Computed values

GGA-PBE run on elpasolite Cs2LiLaCl6 in Fm-3m finished: ΔHf = -2.18 eV atom⁻¹
GGA-PBEsol run on TaSnSe4, sheet finished: ΔHf = -0.54 eV atom⁻¹
MACE-MPA-0 (machine-learned potential) run on monoclinic NaCuI2O6 in Pc finished: ΔHf = -0.81 eV atom⁻¹
GGA-PBEsol run on orthorhombic LiMn2O4 in Imma (remark: not the ground state) finished: ΔHf = -1.72 eV atom⁻¹ [experiment: LiMn2O4 (Fd-3m): formation enthalpy = -1381 kJ/mol (298 K)]
GGA-PBE run on hexagonal ordered Ge0.75Si0.25 in P63mc finished: ΔHf = 0.03 eV atom⁻¹
PBE+D3(BJ) run on orthorhombic SbB3N4 in Pmm2 finished: ΔHf = -0.01 eV atom⁻¹
GGA-PBE run on tetragonal In3P2As in I-4m2 finished: ΔHf = -0.24 eV atom⁻¹
LAK run on rhombohedral YAlO3 in R-3c (remark: doubtful: it includes the strain energy of another functional's geometry) finished: ΔHf = -3.64 eV atom⁻¹ [experiment: YAlO3 (perovskite, Pnma): formation enthalpy = -1813.4 kJ/mol (298 K)]
MACE-MPA-0 (machine-learned potential) run on monoclinic MgZn2O3 in Cm, Cm configuration, 39% heteroatomic pairs finished: ΔHf = -1.96 eV atom⁻¹
MS2 run on cubic Li6NBr3 in Fm-3m (remark: doubtful: it includes the strain energy of another functional's geometry) finished: ΔHf = -1.11 eV atom⁻¹
PET-OMAD-S (machine-learned potential) run on GeBi2Sb2Te7 in P3m1 (remark: doubtful: it includes the strain energy of another functional's geometry) finished: ΔHf = -0.16 eV atom⁻¹
LDA run on tetragonal AlNbCo6 in P4/mmm (remark: doubtful) finished: ΔHf = -0.27 eV atom⁻¹
r²SCAN run on hexagonal Hf2MoNbN4 in P-6m2 finished: ΔHf = -1.32 eV atom⁻¹
GGA-PBE run on AsGa3N4 in P3m1 finished: ΔHf = -0.02 eV atom⁻¹
SevenNet-0 (machine-learned potential) run on rhombohedral Sc2LuAlO6 in R3 finished: ΔHf = -3.42 eV atom⁻¹
GGA-PBE run on rhombohedral ordered ZrS1.5Te0.5 in R-3m finished: ΔHf = -1.52 eV atom⁻¹